Q: What does r2SCAN shifted to the HSE06 gap + spin-orbit coupling give for Ti2Ni2AlBi (I-42d)?
A: The n_o(589 nm) is 4.71 and the RI at 589 nm (along c) is 4.26.

Q: What does r2SCAN+rVV10 shifted to the HSE06 gap give for Ba3SiI2 (Fddd)?
A: The refractive index n_a at 589 nm is 2.63, the refractive index along the b axis at 589 nm is 2.36 and the RI at 589 nm (along c) is 2.41.

Q: What does r2SCAN shifted to the HSE06 gap give for K3IrO3 (P63/mmc)?
A: The n_o(589 nm) is 1.87 and the RI at 589 nm (along c) is 1.79.

Task: estimate the r2SCAN shifted to the HSE06 gap result for Cs3U2O6(PO4) (C2/c).
Answer: n(589 nm) at 38° from c 1.69, refractive index along the b axis at 589 nm 1.81 and refractive index at 589 nm in a direction 13° from the a axis 1.83

Task: estimate the r2SCAN shifted to the HSE06 gap result for BaNbF6 (C2/m).
Answer: n(589 nm) at 39° from c 1.57, refractive index along the b axis at 589 nm 1.58 and refractive index at 589 nm in a direction 50° from the a axis 1.61

Task: estimate the r2SCAN+U+rVV10 shifted to the HSE06 gap result for CuFeCl4 (P-42c).
Answer: n_o(589 nm) 3.32 and RI at 589 nm (along c) 4.64

Q: What does r2SCAN shifted to the HSE06 gap give for aragonite-type lanthanum orthoborate?
A: The refractive index n_a at 589 nm is 1.80, the refractive index along the b axis at 589 nm is 1.87 and the RI at 589 nm (along c) is 1.88.
Experiment gives it a refractive index of 1.856 (at 589 nm, middle principal value) and a refractive index of 1.877 (powder, at 589 nm, middle principal value, grain immersion in white light).

Q: What does r2SCAN+rVV10 shifted to the HSE06 gap give for ScInBr4 (C2/m)?
A: The refractive index n at 589 nm for polarisation normal to (100) is 2.12, the refractive index along the b axis at 589 nm is 2.26 and the RI at 589 nm (along c) is 2.49.

Task: estimate the r2SCAN+rVV10 shifted to the HSE06 gap result for ordered Cs0.5K0.5TlI2 (P2/m).
Answer: index of refraction at 589 nm approximately perpendicular to the bc-plane 2.06, refractive index along the b axis at 589 nm 2.08 and n(589 nm) at 3° from c 2.09

Q: What does r2SCAN+U shifted to the HSE06 gap give for Ag2NiMnO4 (P2/m)?
A: The refractive index at 589 nm in a direction 6° from the a axis is 3.05, the RI at 589 nm (close to the ab-plane normal) is 3.24 and the refractive index along the b axis at 589 nm is 3.46.

Q: What does r2SCAN+U shifted to the HSE06 gap give for CoGa(BO3)2 (R-3)?
A: The n_o(589 nm) is 2.09 and the RI at 589 nm (along c) is 1.96.

Q: What does r2SCAN shifted to the HSE06 gap give for gallium sesquisulfide (Ga2S3) (P21/c)?
A: The refractive index along the b axis at 589 nm is 2.29, the index of refraction at 589 nm approximately perpendicular to the bc-plane is 2.36 and the n(589 nm) at 3° from c is 2.41.

Task: estimate the r2SCAN shifted to the HSE06 gap result for Li3TbHo2Se6 (C2/m).
Answer: refractive index along c* at a wavelength of 589 nm 2.54, refractive index n_a at 589 nm 2.69 and refractive index along the b axis at 589 nm 2.69

Task: estimate the r2SCAN shifted to the HSE06 gap result for Ca2PtN2 (I4/mmm).
Answer: n_o(589 nm) 3.94 and RI at 589 nm (along c) 7.08

Q: What does r2SCAN+rVV10 shifted to the HSE06 gap give for In3PTe3 (Pmn21)?
A: The refractive index n_a at 589 nm is 3.52, the refractive index along the b axis at 589 nm is 3.58 and the RI at 589 nm (along c) is 3.85.

Q: What does r2SCAN+rVV10 shifted to the HSE06 gap give for H2O (C2221)?
A: The refractive index n_a at 589 nm is 1.39, the refractive index along the b axis at 589 nm is 1.42 and the RI at 589 nm (along c) is 1.43.
When H2O (ice, P63/mmc) is measured, the refractive index is 1.309 (at 589.3 nm, in the basal plane, 273 K). When H2O (ordinary hexagonal ice, P63/mmc) is measured, the refractive index is 1.313 (at 589 nm, along c).